Task: estimate the DFT (r2SCAN) result for Y₈NiPd₂ (C2/m).
Answer: mean Bader basin volume (Y) 21.5 Å³, mean Bader basin volume (Ni) 38.6 Å³ and mean Bader basin volume (Pd) 38.4 Å³

Q: What does r2SCAN+U give for TlFeCr₂O₈ (C2/m)?
A: The energy above hull is 0.0 meV/atom, the density is 4.38 g/cm³ and the formation energy with spin-orbit coupling is -1.603 eV/atom.

Task: estimate the DFT (r2SCAN) result for CdReF₆ (R3̄).
Answer: mean Bader basin volume (Cd) 14.4 Å³, mean Bader basin volume (Re) 11.6 Å³ and mean Bader basin volume (F) 15.0 Å³

Q: What does DFT (r2SCAN) give for NiZnP (F-43m)?
A: The mean Bader charge (Ni) is -0.08 e, the mean Bader charge (Zn) is 0.62 e and the mean Bader charge (P) is -0.54 e.

Q: What does r2SCAN+rVV10 give for C₃₀H₃₀N₄O₈ (P1̄)?
A: The energy above hull is 166 meV/atom, the cohesive energy is 5.05 eV/atom and the density is 1.51 g/cm³.

Q: What does r2SCAN+rVV10 give for Ca2CdSnCl8 (P2/m)?
A: The mean electron effective mass is 1.40 m_e.

Task: estimate the DFT (r2SCAN) result for RbIn(SO₄)₂ (C2/m).
Answer: electron density of states mass 0.77 m_e, effective density of conduction states at 300 K 1.7e+19 per cm³, distance to the next conduction band 2.50 eV, hole mass 4.7 m_e, hole density of states mass 5.0 m_e and effective density of valence states at 300 K 2.8e+20 per cm³

Q: What does r2SCAN+rVV10 give for Li₃BiO(OH)₄·2H₂O (P1̄)?
A: The electron mass within layers is 3.0 m_e, the electron density of states mass is 3.7 m_e, the effective density of conduction states at 300 K is 1.8e+20 per cm³, the distance to the next conduction band is 0.51 eV, the hole mass is 5.4 m_e and the hole mass within layers is 3.8 m_e.

Q: What does r2SCAN+rVV10 give for Na₃Ca₂EuBiSb₂ (Amm2)?
A: The field gradient Vzz (Ca) is 1.92 ×10²¹ V/m², the field gradient's asymmetry (Ca) is 0.15, the quadrupole coupling size (Ca) is 1.89 MHz, the highest NQR line (Ca) is 0.404 MHz, the field gradient Vzz (Eu) is 10.5 ×10²¹ V/m² and the field gradient's asymmetry (Eu) is 0.06.

Q: What does DFT (r2SCAN) give for La₂AlSn₂ (C2/m)?
A: The electrons per atom (filled shells, La 5d) is 2.2, the band centre from the Fermi level (filled shells, La 5d) is -1.77 eV, the electrons per atom (filled shells, La 4f) is 0.1, the band centre from the Fermi level (filled shells, La 4f) is -1.37 eV, the electrons per atom (filled shells, Al 3p) is 2.1 and the band centre from the Fermi level (filled shells, Al 3p) is -2.85 eV.

Q: What does DFT (r2SCAN) give for Ni (I4/mmm)?
A: The mean Bader basin volume (Ni) is 10.6 Å³.

Task: estimate the DFT (r2SCAN) result for Sc₂IrPdIn₄ (Amm2).
Answer: electrons per atom (filled shells, Sc 3d) 1.7, band centre from the Fermi level (filled shells, Sc 3d) -1.88 eV, electrons per atom (filled shells, Ir 5d) 8.2, band centre from the Fermi level (filled shells, Ir 5d) -2.53 eV, electrons per atom (filled shells, Pd 4d) 9.3 and band centre from the Fermi level (filled shells, Pd 4d) -3.60 eV

Q: What does DFT (r2SCAN) give for LaZn₂Al₄ (Cmmm)?
A: The nearest neighbours (Zn–Zn) is 2.48 Å, the nearest neighbours (Zn–Al) is 2.58 Å and the nearest neighbours (La–Zn) is 3.25 Å.

Q: What does DFT (r2SCAN) give for MoCr₂Pt₈ (C2/m)?
A: The plasma frequency is 2.43 eV, the rms Fermi velocity is 2.02 ×10⁵ m/s, the resistivity times mean free path is 19.0 ×10⁻¹⁶ Ω m², the lowest plasma frequency is 2.06 eV, the highest plasma frequency is 2.71 eV and the resistivity times mean free path along best axis is 15.4 ×10⁻¹⁶ Ω m².

Task: estimate the DFT (r2SCAN) result for MgAu₂In (P2/m).
Answer: mean Bader basin volume (Mg) 5.6 Å³, mean Bader basin volume (Au) 25.7 Å³ and mean Bader basin volume (In) 18.4 Å³

Task: estimate the DFT (r2SCAN) result for Ta₃Rh (Pm3̄n).
Answer: bulk modulus 238 GPa

Task: estimate the r2SCAN+rVV10 result for Hf₂NbTe₂ (I4/mmm).
Answer: quadrupole coupling size (Nb) 77.1 MHz, highest NQR line (Nb) 12.8 MHz, field gradient Vzz (Te) 9.68 ×10²¹ V/m² and field gradient's asymmetry (Te) 0.00

Task: estimate the r2SCAN+rVV10 result for Ca₂InGaTe₅ (Cmc2₁).
Answer: energy above hull 68 meV/atom, cohesive energy 3.53 eV/atom, density 5.42 g/cm³ and formation energy with spin-orbit coupling -1.005 eV/atom

Q: What does DFT (r2SCAN) give for Rb₃NpTi₂O₈ (P3̄m1)?
A: The electron mass (in the ab plane) is 2.2 m_e.

Q: What does DFT (r2SCAN) give for CaLaRh₅As₂ (P4/mmm)?
A: The electrons per atom (filled shells, La 5d) is 2.3, the band centre from the Fermi level (filled shells, La 5d) is -2.45 eV, the electrons per atom (filled shells, La 4f) is 0.3, the band centre from the Fermi level (filled shells, La 4f) is -1.77 eV, the electrons per atom (filled shells, Rh 4d) is 8.4 and the band centre from the Fermi level (filled shells, Rh 4d) is -2.24 eV.

Task: estimate the GW (G0W0@r2SCAN) result for TiSn2O4 (P42/mbc).
Answer: theoretical band gap 2.5 eV
Experiment gives it a band gap of 1.5 eV (powder, surface photovoltage spectroscopy).

Q: What does r2SCAN+U give for Cd₂MnNbO₆ (C2/m)?
A: The energy above hull is 37 meV/atom and the density is 6.65 g/cm³.

Q: What does DFT (r2SCAN) give for MoSi (Cmcm)?
A: The bulk modulus is 225 GPa.

Q: What does DFT (r2SCAN) give for Fe₄Al₃B₂ (P4/mmm)?
A: The plasma frequency is 1.88 eV, the rms Fermi velocity is 2.10 ×10⁵ m/s, the resistivity times mean free path is 33.0 ×10⁻¹⁶ Ω m², the lowest plasma frequency is 1.85 eV, the highest plasma frequency is 1.90 eV and the resistivity times mean free path along best axis is 29.4 ×10⁻¹⁶ Ω m².